- ordered Zr0.5Ti0.5O2 [#65], +4.5% shear strain between [100] and [010]: PET-OMAD-S (machine-learned potential) lowest optical phonon at the zone centre (negative if imaginary) -178.5 cm⁻¹
- ZnS (zinc monosulfide) [#186], +1.6% biaxial strain in the (0001) plane: Stillinger-Weber (force field) volume 20.0 Å³/atom; vs measured: unstrained ZnS (16-layer polytype, P63mc): volume = 19.78 Å³/atom (diffraction)
- MoP (molybdenum monophosphide) [#187], +1.2% uniaxial strain along [11-20]: PET-OMat-S (machine-learned potential) energy relative to the unstrained cell 1.665 meV/atom, uniaxial stress, positive in tension 3.059 GPa
- Au6Cs4S5 [#157]: r²SCAN mean electron mass 0.70 m_e
- Ge2CO6 [#21]: GGA-PBE (remark: without LO-TO splitting) top optical phonon 1115 cm-1
- Hg2PCl [#156]: LDA volume 26.7 Å³/atom
- orthorhombic sodium metatantalate [#62], at 2 GPa: HSE06@PBE calculated band gap 4.59 eV; vs measured: NaTaO3 (perovskite, Pnma) at ambient pressure: band gap = 4.0 eV (powder, diffuse reflectance)
- AuBaTeF [#129]: LDA energy of formation -2.00 eV/atom
- AlFe3H [#221], no spin: GGA-PBEsol lattice constant a 3.563 Å, density 7.176 g/cm³, mean distance to the nearest neighbour 1.929 Å
- In2Al2PBi3 [#25], +1.5% shear strain between [001] and [100]: GGA-PBE energy relative to the unstrained cell 0.603 meV/atom, shear stress 0.391 GPa
- Al2InScN4 [#6]: PET-MAD-S 1.6 (machine-learned potential) volume 12.6 Å³/atom
- Cs2FBr [#166]: PET-MAD-S 1.6 (machine-learned potential) energy of formation -2.47 eV/atom